1. CoNiCl6 [P-31m, No. 162], +3% axial strain along [0001] at fixed cross-section: r2SCAN+rVV10 net magnetization 0.12 μ_B/atom
2. Cs4TiO4 [C2/m]: DFT-HSE06 calculated energy gap 2.18 eV
3. Pb2SeTe [P4/mmm, No. 123]: DFT-HSE06 energy difference ΔE with respect to the Imma ordered configuration 13.55 meV per atom
4. Ba2SBr2 [R-3m, No. 166], with the lattice vectors of Pb2SBr2: DFT-HSE06 calculated Eg^dir 4.001 eV
5. Eu4GeSTe4 [I4mm, No. 107]: DFT-HSE06 net magnetization 2.80 μ_B/atom
6. Au [Fm-3m]: MACE-MPA-0 (machine-learned potential) longitudinal acoustic velocity (polycrystalline average) 2.985 km s⁻¹, vt (polycrystal) 1.038 km s⁻¹, θD from elastic constants 133.8 K [measured: longitudinal speed of sound 3240 m/s (293 K, hard drawn), transverse speed of sound 1.2 km/s (polycrystal, 295 K), Debye temperature 165 K (low-temperature value)]
7. WHf3S4Se4 [Cm, No. 8], Cm chemical order, 50% hetero-pairs: DFT-r2SCAN mass density 6.984 g/cm^3, average distance from each atom to its closest neighbor 2.523 Å
8. Be2Hg3S4Se [Imm2, No. 44]: DFT-r2SCAN E_form -0.50 eV per atom
9. LaSc3Co4Ge2Si2 [I4mm, No. 107], (001) biaxial strain, ε∥ = -3%, ε⊥ = 0: SevenNet-0 (machine-learned potential) elastic strain energy 16.73 meV per atom, average in-plane stress (tensile positive) -5.506 GPa
10. Ag2InGaS4 [I-42m, No. 121]: DFT-r2SCAN threshold energy for strong absorption (10 per micrometer) 2.773 eV, optical reflectance for 589 nm light 21.40 %, index of refraction at 589 nm 2.693, k at 589 nm 0.259, index of refraction at 193 nm 2.524, k at 193 nm 1.515
11. CdSc2SnO6 [R3, No. 146], uniaxially strained by +0.5% along [0001]: AM05 calculated Eg^dir 2.684 eV
12. BaGe3Te4 [Pm, No. 6]: evGW0@r2SCAN calculated Eg^dir 0.984 eV, median of the energy distribution of optical transitions 3.258 eV
13. BaNi2Ga [P63/mmc]: DFT-PBEsol incompressibility 69 GPa
14. Ca2MgS3 [P-3m1, No. 164]: DFT-PBEsol V/N 20.6 Å^3/atom
15. C24H15F6O8AsS8 [P-1]: HSE06+D3 calculated energy gap 0.34 eV
16. NiWSe4 [P2/c, No. 13]: DFT-r2SCAN density of states within about 0.4 eV of the Fermi energy 0.626 states/eV per atom